crystal & space group & theory & remark & result & experiment \\
\hline
B2 TiCo & Pm$\bar{3}$m & EAM (force field) & - & VRH shear modulus G 30.00 GPa; E$_{VRH}$ 83.52 GPa; C11 132.6 GPa; C12 127.3 GPa; C44 87.67 GPa; ν$_{VRH}$ 0.392 & shear modulus 54 GPa, Young's modulus 143 GPa, C11 203 GPa (rectangular parallelepiped resonance), C12 129 GPa (rectangular parallelepiped resonance), C44 68 GPa (rectangular parallelepiped resonance) \\
Pb7S4Se3 & R3m & PET-OMat-S (machine-learned potential) & - & VRH shear modulus G 24.71 GPa; E$_{VRH}$ 63.23 GPa; E$_{rel}$ (reference: R$\bar{3}$m ordering, 29% unlike pairs) -0.024 meV atom⁻¹ & - \\
In$_{3}$P$_{2}$As & C222 & PET-MAD-S 1.6 (machine-learned potential) & - & VRH shear modulus G 27.67 GPa; E$_{VRH}$ 72.19 GPa; ν$_{VRH}$ 0.304; H$_{V}$ (empirical estimate) 4.179 GPa; longitudinal wave velocity of the polycrystalline aggregate 4.432 km/s; polycrystalline transverse sound velocity 2.351 km/s & - \\
dicopper oxide & Fm$\bar{3}$m & SevenNet-l3i5 (machine-learned potential) & doubtful: the cell is unstable against strain in DFT & VRH shear modulus G 11.04 GPa; E$_{VRH}$ 32.54 GPa; C11 240.5 GPa; C12 186.4 GPa; C44 5.45 GPa & Cu2O (Cu2O type, Pn-3m): shear modulus 10.35 GPa (Hill average from single-crystal elastic constants, ultrasonic pulse); Cu2O (cuprite, Pn-3m): Young's modulus 30.12 GPa \\
LaAgGa$_{3}$ & I$\bar{4}$m2 & PET-MAD-S 1.6 (machine-learned potential) & - & VRH shear modulus G 37.22 GPa; E$_{VRH}$ 95.90 GPa; C11 124.2 GPa; C12 43.34 GPa; C13 56.63 GPa; C33 118.7 GPa & - \\
La$_{2}$AgGaSb$_{4}$ & P$\bar{4}$m2 & PET-OMAD-S (machine-learned potential) & doubtful: it relaxed to a cell whose proportions differ from the given one's by over 8% & VRH shear modulus G 16.03 GPa; E$_{VRH}$ 44.10 GPa; C11 82.83 GPa; C12 57.96 GPa; C13 45.95 GPa; C33 70.50 GPa & - \\
Pt$_{5}$SnPb & P4/mmm & PET-MAD-S 1.6 (machine-learned potential) & - & VRH shear modulus G 41.28 GPa; E$_{VRH}$ 113.5 GPa; C11 190.6 GPa; C12 132.1 GPa; C13 130.8 GPa; C33 192.3 GPa & - \\
1T-tin(IV) selenide & - & SevenNet-l3i5+D3(BJ) (machine-learned potential) & - & VRH shear modulus G 15.18 GPa; E$_{VRH}$ 38.94 GPa; C11 81.51 GPa; C12 32.58 GPa; C13 16.79 GPa; C33 25.65 GPa & - \\
Hf2CS2 & I4/mmm & PBE+D3(BJ) & - & VRH shear modulus G 40.30 GPa; E$_{VRH}$ 99.55 GPa; C11 297.8 GPa; C12 92.23 GPa; C13 8.36 GPa; C33 34.20 GPa & - \\
SrAl$_{2}$TiO$_{6}$ & P4/mmm & MACE-MPA-0 (machine-learned potential) & - & VRH shear modulus G 104.4 GPa; E$_{VRH}$ 263.4 GPa; C11 326.1 GPa; C12 132.8 GPa; C13 96.67 GPa; C33 352.0 GPa & - \\
niobium arsenide & I4$_{1}$md & DFT (PBEsol) & - & VRH shear modulus G 94.99 GPa; E$_{VRH}$ 241.9 GPa; C11 291.1 GPa; C12 155.1 GPa; C13 122.6 GPa; C33 235.0 GPa & - \\
δ-H$_{4}$NBr & - & DFT (PBEsol) & - & VRH shear modulus G 12.82 GPa; E$_{VRH}$ 32.59 GPa; C11 42.12 GPa; C12 14.49 GPa; C44 12.20 GPa & - \\